Compound & Space group & Case & Theory & Remark & Result & experiment \\
\hline
cubic TiAl₃ & - & - & PET-OMAD-S (machine-learned potential) & - & E_form -0.37 eV/atom & TiAl3 (I4/mmm): formation enthalpy -34 kcal/mol \\
K₂LaTlI₆ & R3 & keeping the K₂YTlI₆ lattice & r2SCAN+D3(BJ)-ATM & - & average high-frequency dielectric constant 3.536; isotropically averaged refractive index n(λ → ∞) 1.881; optical birefringence (extraordinary minus ordinary) 0.002 & - \\
SrGeAs₂O₈ & C2/m & - & G0W0+BSE & - & 589 nm refractive index with excitonic contributions included 1.773 & - \\
SnPb₂SiO₈ & C2/m & - & r²SCAN & - & E_form -1.55 eV/atom & - \\
WIrGe & F-43m & - & PBEsol+SOC & - & E_form 0.03 eV/atom & - \\
Nb₂AgC & R-3m & - & HSE06 & - & lowest zone-center optical phonon frequency (negative if imaginary) 69.19 cm-1 & - \\
wurtzite HgTe & - & - & PBEsol & - & cell volume per atom 34.5 A^3/atom & HgTe (F-43m): volume 33.85 Å³/atom (diffraction) \\
BaBiSe₃ & Imma & - & MS2 & - & density of electronic states g(E) within roughly 0.2 eV on either side of the Fermi level 0.197 states/eV per atom & - \\
NbNi & P4/nmm & - & HISS & - & c13 168.3 GPa; c33 337.1 GPa; c44 103.0 GPa; ν (Hill average) 0.332 & - \\
V₂AlC MAX phase & P6₃/mmc & under biaxial strain of -1.5% in the (10-10) plane, other dimensions fixed & vdW-DF-cx & - & theoretical VBM–CBM gap 0.00 eV & unstrained V2AlC (MAX phase, P63/mmc): band gap 0 eV (a metal, no gap) \\
ordered GaP₀.₆₂₅Sb₀.₃₇₅ & Pm & - & HSE06 & - & theoretical lowest direct band-gap energy E_dir 0.563 eV & - \\
LaYTl2TeS3 & Pm & - & LDA & doubtful: it includes the strain energy of another functional's geometry & E_form -1.38 eV/atom & - \\
Pb₂ScNbO₆ & P4/mmm & - & r²SCAN & doubtful & electron effective mass m* 0.47 m0 & - \\
PtCo2 & Cmcm & - & r²SCAN & - & density of electronic states g(E) within roughly 0.2 eV on either side of the Fermi level 0.766 states/eV per atom; degree of spin polarisation around EF -61.11 %; maximum site-projected spin moment 2.059 Bohr magnetons & - \\
InAl₄N₂As₃ & I-4m2 & - & PET-OMAD-S (machine-learned potential) & - & cell volume per atom 17.7 A^3/atom & - \\
InGa₂AlSb₄ & P-42m & -1% biaxial strain parallel to (001) & PBEsol & - & cell volume per atom 29.8 A^3/atom & - \\